Simulation summary

Task: estimate the r²SCAN+D3(BJ) result for C4H5N3O2 (P1) (remark: without LO-TO splitting).
Answer: highest optical phonon frequency at Γ 3240 cm-1

Q: What does MACE-MPA-0 (machine-learned potential) give for Hf5Rh (C2/m) (remark: without LO-TO splitting)?
A: The highest optical phonon frequency at Γ is 133 cm-1.

Q: What does PBEsol give for Nb2Se6Sr (P-31m) (remark: without LO-TO splitting)?
A: The highest optical phonon frequency at Γ is 244 cm-1.

When unstrained MgF2 (rutile, P42/mnm) is measured, the highest zone-centre phonon is 511.2 cm⁻¹ (single crystal, 300 K, Raman spectroscopy).
Task: estimate the optB88-vdW result for rutile MgF2 (P42/mnm) (-1% biaxial strain in the (001) plane) (remark: doubtful: the differences between the cells may be largely numerical noise or rounding; without LO-TO splitting).
Answer: highest optical phonon frequency at Γ 530 cm-1

Task: estimate the LDA result for Hf3S (P6322) (remark: without LO-TO splitting).
Answer: highest optical phonon frequency at Γ 450 cm-1

Task: estimate the PET-OMAD-S (machine-learned potential) result for Cd3Hg2S3Te2 (R3m) (remark: without LO-TO splitting).
Answer: highest optical phonon frequency at Γ 284 cm-1

Task: estimate the PBEsol result for AgPdRhZr (Pmmm) (remark: without LO-TO splitting).
Answer: highest optical phonon frequency at Γ 214 cm-1

Task: estimate the rVV10 result for S3Se5Sn4 (Pm) (remark: without LO-TO splitting).
Answer: highest optical phonon frequency at Γ 286 cm-1

Task: estimate the HSE06 result for Lu2N3OTa (Immm) (remark: without LO-TO splitting).
Answer: highest optical phonon frequency at Γ 807 cm-1

Q: What does PBEsol give for Ag3Bi2 (C2/m) (remark: without LO-TO splitting)?
A: The highest optical phonon frequency at Γ is 187 cm-1.

Task: estimate the MACE-MPA-0 (machine-learned potential) result for CrMg5Ni2O8 (P4/mmm) (remark: without LO-TO splitting).
Answer: highest optical phonon frequency at Γ 503 cm-1

Q: What does SevenNet-l3i5+D3(BJ) (machine-learned potential) give for I6MgNaY (P312) (remark: without LO-TO splitting)?
A: The highest optical phonon frequency at Γ is 192 cm-1.

Task: estimate the HSE06 result for CuGe2MnSr (I-4m2) (remark: without LO-TO splitting).
Answer: highest optical phonon frequency at Γ 225 cm-1

Task: estimate the SevenNet-0 (machine-learned potential) result for F6KU (R-3) (remark: without LO-TO splitting).
Answer: highest optical phonon frequency at Γ 559 cm-1

Q: What does MACE-MPA-0 (machine-learned potential) give for Al3O7Sb (R3m) (remark: without LO-TO splitting)?
A: The highest optical phonon frequency at Γ is 929 cm-1.

Q: What does PET-MAD-S 1.6 (machine-learned potential) give for AlGa7P2Sb6 (R3m) (remark: without LO-TO splitting)?
A: The highest optical phonon frequency at Γ is 430 cm-1.

Q: What does MACE-MPA-0 (machine-learned potential) give for AlFe3N4 (R3m) (remark: without LO-TO splitting)?
A: The highest optical phonon frequency at Γ is 570 cm-1.

Task: estimate the PBEsol result for CoPbRh2 (I4/mmm) (remark: without LO-TO splitting).
Answer: highest optical phonon frequency at Γ 208 cm-1

Q: What does MACE-MPA-0 (machine-learned potential) give for Si4V (Im-3m) (remark: without LO-TO splitting)?
A: The highest optical phonon frequency at Γ is 435 cm-1.

Task: estimate the PBEsol result for Co4Fe2MnPd2 (P3m1) (remark: without LO-TO splitting).
Answer: highest optical phonon frequency at Γ 280 cm-1

Task: estimate the rVV10 result for NbPt4Se8Te2 (P3m1) (remark: without LO-TO splitting).
Answer: highest optical phonon frequency at Γ 233 cm-1

Task: estimate the EAM (force field) result for WAg (Pm-3m) (remark: without LO-TO splitting).
Answer: highest optical phonon frequency at Γ 193 cm-1

Q: What does MACE-MPA-0 (machine-learned potential) give for Al6CuPtRu (P4mm) (remark: without LO-TO splitting)?
A: The highest optical phonon frequency at Γ is 340 cm-1.

Q: What does BLYP give for AlB2-type TaB2 (P6/mmm) (remark: without LO-TO splitting)?
A: The highest optical phonon frequency at Γ is 735 cm-1.

In the lab, unstrained Nb2O5 (H, P2/m) shows a highest zone-centre phonon of 995 cm⁻¹ (298 K).
Q: What does PBEsol give for N-niobium pentoxide (-1.5% biaxial strain in the (100) plane) (remark: without LO-TO splitting)?
A: The highest optical phonon frequency at Γ is 1008 cm-1.

Q: What does PET-MAD-S 1.6 (machine-learned potential) give for Pb2SSnTe2 (Imm2) (remark: without LO-TO splitting)?
A: The highest optical phonon frequency at Γ is 149 cm-1.

Task: estimate the EAM (force field) result for AlTaW6 (P4/mmm) (remark: without LO-TO splitting).
Answer: highest optical phonon frequency at Γ 300 cm-1

Task: estimate the PET-MAD-S 1.6 (machine-learned potential) result for PbCd2SnS4 (Pmmm) (remark: without LO-TO splitting).
Answer: highest optical phonon frequency at Γ 246 cm-1

Task: estimate the PET-OMat-S (machine-learned potential) result for Ti7Ni6 (R-3m) (remark: without LO-TO splitting).
Answer: highest optical phonon frequency at Γ 344 cm-1

Q: What does SevenNet-l3i5 (machine-learned potential) give for Ga3Ir2RuSc3 (P-62m) (remark: without LO-TO splitting)?
A: The highest optical phonon frequency at Γ is 252 cm-1.

Task: estimate the SevenNet-0+D3(BJ) (machine-learned potential) result for C2O4P4Se3 (C2/c) (remark: without LO-TO splitting).
Answer: highest optical phonon frequency at Γ 1268 cm-1

Q: What does PET-MAD-S 1.6 (machine-learned potential) give for BaAgZn6 (P4/mmm) (remark: without LO-TO splitting)?
A: The highest optical phonon frequency at Γ is 179 cm-1.